Simulation summary

Ruddlesden-Popper TiSr2O4 (I4/mmm) | DFT-PBE | unit cell dimension a 3.920 Å | lattice constant c 12.653 Å; vs experiment: a = 3.89, c = 12.609 Å (tetragonal Ruddlesden-Popper n=1, ceramic, powder XRD)
InRbS2 (C2/c) | DFT-PBE | unit cell dimension a 11.314 Å | length of lattice vector b 11.314 Å | lattice constant c 15.860 Å | lattice angle β 100.30 °; vs experiment: a = 11.065, b = 11.064, c = 15.58 Å (single crystal, 153 K, single-crystal X-ray diffraction, on the paper's own axes)
BiBa6B3S12 (P21/c) | r2SCAN+rVV10 | unit cell dimension a 12.902 Å | length of lattice vector b 21.126 Å | lattice constant c 8.367 Å | lattice angle β 101.57 °
B2 GaRu (Pm-3m) | DFT-PBEsol | unit cell dimension a 2.990 Å; vs experiment: a = 3.01 Å (CsCl type)